When Ge2C (Imm2) is calculated with SCAN, the density of states N(E) averaged over approximately EF ± 0.2 eV is 0.038 states/eV per atom.
When HfZrF8 (C222) is calculated with PBE+D3(BJ) (remark: doubtful), the directionally averaged hole effective mass (harmonic mean) is 4.814 m_e.
When Mg6ZnS7 (R-3m) (-1.5% biaxial strain in the (0001) plane) is calculated with r²SCAN, the calculated Eg (direct) is 2.797 eV.
We ran PBE on VWC (Pmn2_1) ([100] axis strained uniaxially by +1.6%) and found that its longest V bond length in the first coordination shell is 2.050 Å and its mean ε_trans is -0.426 %.
We ran PET-OMAD-S (machine-learned potential) on Cs4AgInH8 (Cmmm) and found that its bulk elastic modulus is 11 GPa.
When Bi4S3Te3 (R3m) (+1% uniaxial strain along [1-100]) is calculated with PET-MAD-S 1.6+D3(BJ) (machine-learned potential), the mean atomic volume is 30 Å³/atom.
As measured, ZrO2 (monoclinic, P21/c) at ambient pressure has a smallest direct gap of 5.3 eV (electron energy loss spectroscopy). When cubic ZrO2 (at a pressure of 6 GPa) is calculated with PBEsol+SOC, the calculated Eg (direct) is 3.838 eV.
When ZnSiN2 (R-3m) is calculated with PBEsol, the mean atomic volume is 9 Å³/atom.